formula; space group; case; measured; functional; remark; result
rhombohedral ZnRhP2; R3m; -; -; PET-OMat-S (machine-learned potential); -; "elastic stiffness coefficient c44 1.65 GPa; ν_H 0.471"
InBiSb4Se6Te3; -; 2D slab; -; RPBE; doubtful; ionization energy 5.25 eV
ZrSnTe4; -; sheet; -; GGA-PBEsol; -; density of states N(E) averaged over approximately E_F ± 0.2 eV 0.331 states/eV per atom
Mg4SSeTe2; Amm2; -; -; GGA-PBEsol; -; computed E_gap 1.71 eV
LiBiCl6; R-3; -1% uniaxial strain along [0001]; -; PET-OMat-S (machine-learned potential); without LO-TO splitting; highest optical phonon frequency at Γ 257 cm^-1
orthorhombic MoGeSi; Cmcm; +2% biaxial strain in the (010) plane, other dimensions held; -; DFT-LDA; doubtful; density of states N(E) averaged over approximately E_F ± 0.2 eV 0.156 states/eV per atom
SnGe2SiO8; C2/m; -; -; PBE+D3; -; computed lowest direct band-gap energy E_dir 1.884 eV
Ta2TiVC4; P2/m; -1% biaxial strain in the (010) plane; -; PET-OMAD-S (machine-learned potential); -; mean atomic volume 10.0 Å^3/atom
tetragonal PbSnGe2; P-4m2; -; -; PET-OMat-S (machine-learned potential); -; elastic stiffness coefficient c44 29.90 GPa
trigonal EuSiN2; P3m1; -; -; SCAN; doubtful; "density of states N(E) averaged over approximately E_F ± 0.2 eV 0.194 states/eV per atom; spin polarisation of the electronic states near the Fermi level 92.79 %"
rhombohedral Ti4HfCN4; R3m; -; -; AM05; doubtful: it includes the strain energy of another functional's geometry; formation energy from the elements -1.83 eV atom⁻¹
Li2PNO2; Cmc21; +3% biaxial strain in the (010) plane; -; GGA-PBE; -; electron effective mass m* 0.58 mₑ
orthorhombic IrMoO5; Amm2; -0.8% biaxial strain in the (001) plane; -; PET-OMat-S (machine-learned potential); -; mean atomic volume 13.2 Å^3/atom
trigonal ordered Ga0.375Al0.625As; P3m1; +2.4% biaxial strain in the (11-20) plane, other dimensions held; -; r²SCAN; -; "directionally averaged hole effective mass (harmonic mean) 0.210 mₑ; elastic strain energy 14.22 meV/atom; average in-plane normal stress (+ tensile, − compressive) 4.007 GPa"
TiW; Cmmm; +1.6% biaxial strain in the (010) plane; -; EAM (force field); -; lowest zone-center optical phonon frequency (negative if imaginary) 101.8 cm^-1
monoclinic Mo3CrN4; C2/m; +1.5% uniaxial strain along [0001]; -; AM05; -; total magnetic moment per atom 0.00 Bohr magnetons per atom
Fe2GaP; P21; -; -; GGA-PBE; -; total magnetic moment per atom 0.47 Bohr magnetons per atom
HfTiIr2Si4; Pm; -; -; rVV10; -; mean atomic volume 15.2 Å^3/atom
InGaP2; P3m1; -; -; PET-MAD-S 1.6 (machine-learned potential); -; lowest zone-center optical phonon frequency (negative if imaginary) 66.21 cm^-1
trigonal VSnS4; P-3m1; -; -; DFT-LDA; -; total magnetic moment per atom 0.16 Bohr magnetons per atom
montroydite (HgO); Pnma; +2.25% shear strain between [001] and [100]; -; PBE+D3(BJ); doubtful; "avg. NN distance r_NN 2.066 Å; smallest first-neighbour distance of mercury 2.063 Å; longest Hg–X distance (X = first-shell neighbor) 2.075 Å"
rhombohedral ordered AlAs0.5Sb0.5; R3m; +0.8% biaxial strain in the (0001) plane; -; HSE06@PBE; -; computed E_gap 0.90 eV
Sn4Ge3Si5; Cm; -; -; revPBE; -; mean atomic volume 29.3 Å^3/atom
trigonal MgZn2O3; P3m1; at 16 GPa; MgZn2O3 (alloy, P63mc): band gap 3.99 eV (film, optical transmission); HSE06@PBE; -; computed lowest direct band-gap energy E_dir 3.347 eV
tetragonal Sr2TiSnO6; I4/m; +1.6% uniaxial strain along [100], other dimensions held; -; rigid-ion Morse (force field); "doubtful: this method may have relaxed the cell to another structure than the given one; without LO-TO splitting"; highest optical phonon frequency at Γ 851 cm^-1
Pb2HfTiO6; I4mm; -; -; GGA-PBEsol; -; mean atomic volume 13.2 Å^3/atom
monoclinic Mn2P2O7; P21/c; +1.6% biaxial strain in the (001) plane; -; RPBE; not the ground state; total magnetic moment per atom 0.91 Bohr magnetons per atom
WMo3O12; Pm; -; -; GGA-PBEsol; -; electron effective mass m* 0.85 mₑ
WReS4; -; 2D slab; -; DFT-LDA; -; WF 4.66 eV
monoclinic In6PAs2Sb3; Pm; -; -; HSE; -; computed E_gap 0.00 eV
tetragonal KLaHf2O6; P4/mmm; -; -; MACE-MPA-0 (machine-learned potential); -; mean atomic volume 14.0 Å^3/atom
orthorhombic Cu3VSe2S2; Cmm2; +2.4% biaxial strain in the (010) plane; -; GGA-PBEsol; -; computed E_gap 0.82 eV